Computed values

Task: estimate the OFR2 result for Mo2N (P-31m).
Answer: calculated band gap 0.0 eV
Experiment gives Mo2N (phase not stated) a band gap of 0 eV (a metal, no gap).

Task: estimate the rVV10 result for CClN (Pmmn) (P = 1.5 GPa) (remark: without LO-TO splitting).
Answer: maximum zone-center phonon frequency (no LO-TO splitting) 2226 cm^-1
In experiments on CClN (Pmmn) at ambient pressure, the highest zone-centre phonon is 2210 cm⁻¹ (polycrystal, 78 K, Raman).

Task: estimate the GGA-PBEsol result for Mo2V2FeCoGa2 (P-4m2).
Answer: ΔEf 0.0 eV per atom

Task: estimate the TPSSh result for GeSi5 (P2/c) ((001) in-plane biaxial strain of +3%).
Answer: calculated direct gap Eg,dir 0.630 eV

Q: What does r²SCAN+rVV10 give for Ru2IrO6 (P-3m1)?
A: The electronic DOS in a window of about ±0.2 eV centered on the Fermi energy is 0.343 states/eV per atom.

Task: estimate the HISS result for Y5O7 (C2/m) (+3% [010] uniaxial strain).
Answer: calculated band gap 0.0 eV

Q: What does r²SCAN give for V5Ga4 (I4/mmm) ((001) in-plane biaxial strain of +1.5%)?
A: The electronic DOS in a window of about ±0.2 eV centered on the Fermi energy is 0.487 states/eV per atom, the strain energy Es is 3.291 meV per atom and the average in-plane normal stress (+ tensile, − compressive) is 2.526 GPa.

Task: estimate the r²SCAN result for L12 Fe3Ga (+1.5% [111] uniaxial strain).
Answer: average volume per atom 12 Å³/atom
As measured, unstrained Fe3Ga (Pm-3m) has a volume of 12.45 Å³/atom (diffraction).

Q: What does HSE give for HfZrCo2Pd2Zn2 (P-4m2) (remark: doubtful: it includes the strain energy of another functional's geometry)?
A: The ΔEf is -0.3 eV per atom.

Q: What does r²SCAN give for ZrTiV3Ir (R3m)?
A: The average volume per atom is 16 Å³/atom.

Task: estimate the GGA-PBEsol result for Mo2IrCo2Pt3 (Pmm2).
Answer: average volume per atom 14 Å³/atom

Q: What does PET-OMat-S (machine-learned potential) give for Mn5Ga2Sn (I-4m2) (remark: not the ground state)?
A: The θD^el is 384.3 K.

Q: What does N12 give for Y3Au (Cmcm)?
A: The average volume per atom is 28 Å³/atom.

Q: What does GGA-PBEsol give for Zn2SiTe4 (I-42m)?
A: The volumetric mass density is 5.410 g/cc, the mean NN distance is 2.562 angstrom, the unit-cell parameter a is 6.053 angstrom, the c lattice constant is 11.21 angstrom and the average Zn-site bond length (4 nearest neighbors) is 2.633 angstrom.

Q: What does r²SCAN give for Ga2BiO5 (C2/c)?
A: The average Ga-site bond length (6 nearest neighbors) is 2.024 angstrom.

Q: What does GGA-PBEsol give for Pt2NiZn (I4/mmm) (AFM, alternating (110) planes)?
A: The average volume per atom is 13 Å³/atom.